compound & symmetry & system & experiment & functional & net magnetization [Bohr magnetons per atom] \\
\hline
sodium iron niobium oxide NaFeNb$_2$O$_6$ & P4/mmm & at 2.5 GPa & - & r2SCAN meta-GGA & 0.32 \\
NiAs-type CrSb & P63/mmc & spins ferromagnetic & - & DFT (PBE) & 1.37 \\
CrPtSTe & R3m & - & - & rev-vdW-DF2 & 0.59 \\
chromium tungsten nitride CrWN$_2$ & P-6m2 & -1.5% biaxial strain in the (0001) plane & - & DFT-LDA & 0.00 \\
V2S2SeTe & - & sheet & - & DFT-LDA & 0.23 \\
intermetallic Mn$_2$AgZn & P4/mmm & - & - & DFT (PBEsol) & 0.00 \\
LaMnSi2 & Cmcm & -3% biaxial strain in the (100) plane, other dimensions held & LaMnSi2 (Cmcm): net moment 0.45 μB/atom (extrapolated to infinite field, at 4.2 K, by magnetic measurements, on a polycrystal) & DFT (PBEsol) & 0.44 \\
strontium iron hafnium oxide SrFe$_2$HfO$_6$ & R32 & - & - & DFT (PBEsol) & 0.59 \\
sodium lithium manganese oxide Na$_4$Li$_3$Mn$_5$O$_{12}$ & C2/m & - & - & PBE+U & 0.75 \\
body-centered cubic Ti & - & - & - & r2SCAN+rVV10 & 1.42 \\
intermetallic CoFe & R-3m & - & CoFe (Pm-3m): net moment 2.42 μB/atom (at room temperature, by vibrating sample magnetometry, on an annealed powder) & r2SCAN meta-GGA & 2.24 \\
AlCoPtNi & Pmmm & - & - & WC & 0.42 \\
Mn$_2$PBr & P3m1 & - & - & TPSS & 0.04 \\
L10 PtMn & - & +2% biaxial strain in the (001) plane & - & DFT (PBEsol) & 0.00 \\
cubic ZrCoF$_6$ & - & - & - & DFT (PBE) & 0.38 \\
Co$_3$AsO$_7$ & R3m & - & - & r2SCAN meta-GGA & 0.00 \\